First-principles data

## Zr2Au [C2/m], element: Au
r2SCAN, harmonic results
min ω_opt(Γ) (r2SCAN, < 0 if imaginary): 56 cm^-1
ω_max(Γ) (r2SCAN, no LO-TO splitting): 214 cm^-1
min. cell-doubling phonon freq. (r2SCAN, imaginary as negative): 32 cm^-1
largest imaginary phonon frequency (r2SCAN, given as negative, 0 if none): 0 cm^-1
maximum phonon frequency (r2SCAN): 219 cm^-1
average phonon frequency (r2SCAN): 128 cm^-1

## rhombohedral Tl3PrS3 [R-3, No. 148]
r2SCAN+rVV10, harmonic results
min ω_opt(Γ) (r2SCAN, < 0 if imaginary): 31 cm^-1
ω_max(Γ) (r2SCAN, no LO-TO splitting): 283 cm^-1
min. cell-doubling phonon freq. (r2SCAN, imaginary as negative): 21 cm^-1
largest imaginary phonon frequency (r2SCAN, given as negative, 0 if none): 0 cm^-1
maximum phonon frequency (r2SCAN): 293 cm^-1
average phonon frequency (r2SCAN): 122 cm^-1

## hexagonal CaAl2O4 [P63, No. 173]
r2SCAN, harmonic results
min ω_opt(Γ) (r2SCAN, < 0 if imaginary): 54 cm^-1
ω_max(Γ) (r2SCAN, no LO-TO splitting): 895 cm^-1
min. cell-doubling phonon freq. (r2SCAN, imaginary as negative): 47 cm^-1
largest imaginary phonon frequency (r2SCAN, given as negative, 0 if none): 0 cm^-1
maximum phonon frequency (r2SCAN): 926 cm^-1
average phonon frequency (r2SCAN): 440 cm^-1

## orthorhombic LaNi2Al3 [Cmcm, No. 63], element: Ni
r2SCAN, harmonic results
min ω_opt(Γ) (r2SCAN, < 0 if imaginary): 94 cm^-1
ω_max(Γ) (r2SCAN, no LO-TO splitting): 420 cm^-1
min. cell-doubling phonon freq. (r2SCAN, imaginary as negative): 67 cm^-1
largest imaginary phonon frequency (r2SCAN, given as negative, 0 if none): 0 cm^-1
maximum phonon frequency (r2SCAN): 420 cm^-1
average phonon frequency (r2SCAN): 224 cm^-1

## zircon-type GdVO4
harmonic phonons (r2SCAN, with PBEsol+U's Born charges) results
min ω_opt(Γ) (r2SCAN, < 0 if imaginary): 89 cm^-1
ω_max(Γ) (r2SCAN, no LO-TO splitting): 905 cm^-1
min. cell-doubling phonon freq. (r2SCAN, imaginary as negative): 47 cm^-1
largest imaginary phonon frequency (r2SCAN, given as negative, 0 if none): 0 cm^-1
maximum phonon frequency (r2SCAN): 958 cm^-1
average phonon frequency (r2SCAN): 378 cm^-1
experimental value: highest zone-centre phonon = 884 cm⁻¹ (Raman)

## tetragonal BaSr2Ti2O7 [I4/mmm, No. 139]
r2SCAN, harmonic results
min ω_opt(Γ) (r2SCAN, < 0 if imaginary): 27 cm^-1
ω_max(Γ) (r2SCAN, no LO-TO splitting): 638 cm^-1
min. cell-doubling phonon freq. (r2SCAN, imaginary as negative): 21 cm^-1
largest imaginary phonon frequency (r2SCAN, given as negative, 0 if none): 0 cm^-1
maximum phonon frequency (r2SCAN): 775 cm^-1
average phonon frequency (r2SCAN): 300 cm^-1

## delta-Pd2Al3 [P-3m1]
r2SCAN, harmonic results
min ω_opt(Γ) (r2SCAN, < 0 if imaginary): 148 cm^-1
ω_max(Γ) (r2SCAN, no LO-TO splitting): 342 cm^-1
min. cell-doubling phonon freq. (r2SCAN, imaginary as negative): 77 cm^-1
largest imaginary phonon frequency (r2SCAN, given as negative, 0 if none): 0 cm^-1
maximum phonon frequency (r2SCAN): 370 cm^-1
average phonon frequency (r2SCAN): 212 cm^-1

## orthorhombic DyInO3 [Pnma, No. 62]
r2SCAN+rVV10, harmonic results
min ω_opt(Γ) (r2SCAN, < 0 if imaginary): 28 cm^-1
ω_max(Γ) (r2SCAN, no LO-TO splitting): 639 cm^-1
min. cell-doubling phonon freq. (r2SCAN, imaginary as negative): -24 cm^-1
largest imaginary phonon frequency (r2SCAN, given as negative, 0 if none): -24 cm^-1
maximum phonon frequency (r2SCAN): 665 cm^-1

## Na2ZnSiTe4 [I-4]
r2SCAN, harmonic results
min ω_opt(Γ) (r2SCAN, < 0 if imaginary): 35 cm^-1
ω_max(Γ) (r2SCAN, no LO-TO splitting): 353 cm^-1
min. cell-doubling phonon freq. (r2SCAN, imaginary as negative): -16 cm^-1
largest imaginary phonon frequency (r2SCAN, given as negative, 0 if none): -16 cm^-1
maximum phonon frequency (r2SCAN): 370 cm^-1

## Sr2CaPd [Pnma]
r2SCAN, harmonic results
min ω_opt(Γ) (r2SCAN, < 0 if imaginary): 26 cm^-1
ω_max(Γ) (r2SCAN, no LO-TO splitting): 177 cm^-1
min. cell-doubling phonon freq. (r2SCAN, imaginary as negative): 22 cm^-1
largest imaginary phonon frequency (r2SCAN, given as negative, 0 if none): 0 cm^-1
maximum phonon frequency (r2SCAN): 179 cm^-1
average phonon frequency (r2SCAN): 92 cm^-1

## monoclinic Rb2SiS3 [C2/m, No. 12], element: Si
r2SCAN, harmonic results
min ω_opt(Γ) (r2SCAN, < 0 if imaginary): 36 cm^-1
ω_max(Γ) (r2SCAN, no LO-TO splitting): 587 cm^-1
min. cell-doubling phonon freq. (r2SCAN, imaginary as negative): 25 cm^-1
largest imaginary phonon frequency (r2SCAN, given as negative, 0 if none): 0 cm^-1
maximum phonon frequency (r2SCAN): 622 cm^-1
average phonon frequency (r2SCAN): 197 cm^-1

## tetragonal BeSnP2 [I-42d, No. 122]
r2SCAN+rVV10, harmonic results
min ω_opt(Γ) (r2SCAN, < 0 if imaginary): 105 cm^-1
ω_max(Γ) (r2SCAN, no LO-TO splitting): 578 cm^-1
min. cell-doubling phonon freq. (r2SCAN, imaginary as negative): 75 cm^-1
largest imaginary phonon frequency (r2SCAN, given as negative, 0 if none): 0 cm^-1
maximum phonon frequency (r2SCAN): 599 cm^-1
average phonon frequency (r2SCAN): 308 cm^-1